Simulation summary

| Compound | Space group | Case | Theory | Result | experiment |
|---|---|---|---|---|---|
| In<sub>2</sub>GeTe<sub>4</sub> | P-1 | - | r²SCAN+rVV10 | net magnetization 0.00 μB per atom | - |
| HfZr<sub>5</sub>W<sub>2</sub>Re<sub>10</sub> | R3m | - | r2SCAN | ΔH<sub>f</sub> -0.36 eV per atom | - |
| Cu2HgSe2 | P21/c | - | r²SCAN+rVV10 | net magnetization 0.00 μB per atom | - |
| Ca<sub>3</sub>Y<sub>2</sub>Sb<sub>4</sub> | Pna2<sub>1</sub> | - | r2SCAN | net magnetization 0.00 μB per atom | - |
| NaSbN<sub>2</sub> | I-42d | - | r2SCAN | bulk modulus B<sub>0</sub> 71 GPa | - |
| Sc<sub>5</sub>S<sub>6</sub> | P-31c | - | r²SCAN+rVV10 | net magnetization 0.00 μB per atom | - |
| Sr<sub>2</sub>La<sub>2</sub>O<sub>5</sub> | P-3m1 | - | r2SCAN | net magnetization 0.00 μB per atom | - |
| TiAuP | Pm | - | r²SCAN+rVV10 | D<sub>calc</sub> 9.41 g cm⁻³; decomposition energy (negative if stable) 49 meV atom⁻¹; cohesion energy 4.93 eV per atom; N(E<sub>F</sub>) 0.35 per eV per atom | - |
| LaNbO4 | P21/c | - | r²SCANh | calculated VBM–CBM gap 4.73 eV | LaNbO4 (monoclinic fergusonite, C2/c): band gap 4.35 eV (powder, UV-vis diffuse reflectance) |
| LiCuMn<sub>2</sub>O<sub>4</sub> | C2/m | double counting: following, bands: pbesol, kelvin: 600 | PBEsol+DMFT at 600 K | DMFT magnetic-ion character of the band-edge states (lesser of the two edge values, 0 if there is no gap or a broad band defines it) 21 % | - |
| YCo | I41/amd | - | r2SCAN | bulk modulus B<sub>0</sub> 65 GPa | - |
| AlN<sub>3</sub> | C2 | - | HSE06 | calculated minimum direct energy gap 1.85 eV | - |